Computed values

[DFT-r2SCAN] hexagonal AcCuSi (actinium copper silicide) [P-6m2], (10-11) surface plane: specific surface energy = 1.01 J/m^2
[r²SCAN+rVV10] triclinic CrUO5(SO4) [P-1]: calculated VBM–CBM gap = 2.38 eV
[HSE06 trap levels in a Markov noise model with charge-sheet steps] isolated zirconium in 2-nm-thick HfO2 atop 1.6-nm-thick SiO2 with a dipole potential step of +0.3 V: log10 of the random telegraph noise in µV = 1.90
[DFT-PBE] tetragonal BaTcSi (barium technetium silicide) [P4/nmm], (001) surface plane: vacuum work function = 2.13 eV
[r²SCAN+rVV10] Ag2ZrCl6 [R-3]: calculated VBM–CBM gap = 2.87 eV
[DFT-r2SCAN] rhombohedral Sr3GdRhO6 (strontium gadolinium rhodium oxide) [R-3c]: theoretical density = 6.51 g/cm³, formation energy ΔEcp relative to the most competing phases = -50 meV atom⁻¹, atomization energy per atom = 5.68 eV atom⁻¹
[DFT-r2SCAN] sulvanite-type copper tantalum telluride: theoretical density = 6.91 g/cm³, formation energy ΔEcp relative to the most competing phases = -91 meV atom⁻¹, atomization energy per atom = 3.92 eV atom⁻¹
[HSE06, with the vacuum from r²SCAN+rVV10] cubic Cu4TiS4 (copper titanium sulfide) [P-43m], (100) surface plane: ionisation potential at the HSE06 level = 5.72 eV, hybrid-functional (HSE06) electron affinity at the most stable facet = 3.24 eV
[r²SCAN+rVV10] trigonal CaAs2O6 [P-31m]: mh* along the heaviest direction = 8.13 m0, energy separation between the highest and second-highest valence bands at the VBM k-point = 0.22 eV, minimum energy separation to the next conduction band for states near the CBM = 1.61 eV, minimum splitting between the top two valence bands near the VBM = 0.02 eV
[DFT-r2SCAN] TaSiAs [P4/nmm]: theoretical density = 9.77 g/cm³, formation energy ΔEcp relative to the most competing phases = -48 meV atom⁻¹, atomization energy per atom = 5.71 eV atom⁻¹, density of states at the Fermi level = 0.24 per eV per atom
[DFT-r2SCAN] hexagonal intermetallic Sr3CuAl5 [P-62m]: net magnetic moment μ = 0.00 μB per atom
[r²SCAN+rVV10] tetragonal YBi2O4Cl [P4/mmm]: V/N = 16.4 Å3/atom; vs measured: volume 16.46 Å³/atom (diffraction)
[r²SCAN+rVV10, averaged at 300 K] trigonal LiBiMgCl6 (lithium bismuth magnesium chloride) [P312]: avg. mh* = 1.93 m0
[HSE06+D3] tetragonal bismuth(III) oxychloride [P4/nmm]: calculated lowest direct bandgap = 4.19 eV, theoretical density = 8.03 g/cm³, formation energy ΔEcp relative to the most competing phases = -121 meV atom⁻¹; vs measured: smallest direct gap 3.5 eV (298 K, optical absorption), density 7.76 g/cm³ (bismoclite, calculated from unit cell, X-ray density)
[PBEsol] Si: silicon with 1 Ge and 1 P added, and 3 Si removed, in charge state −2, structure 274314: energy referenced to the starting point = -0.28 eV
[ΔSCF r²SCAN with Berry-phase dipoles] neutral OV defect in 3C-SiC strained by (0%, 0%, −2%): Stark difference dipole along z = -0.565 D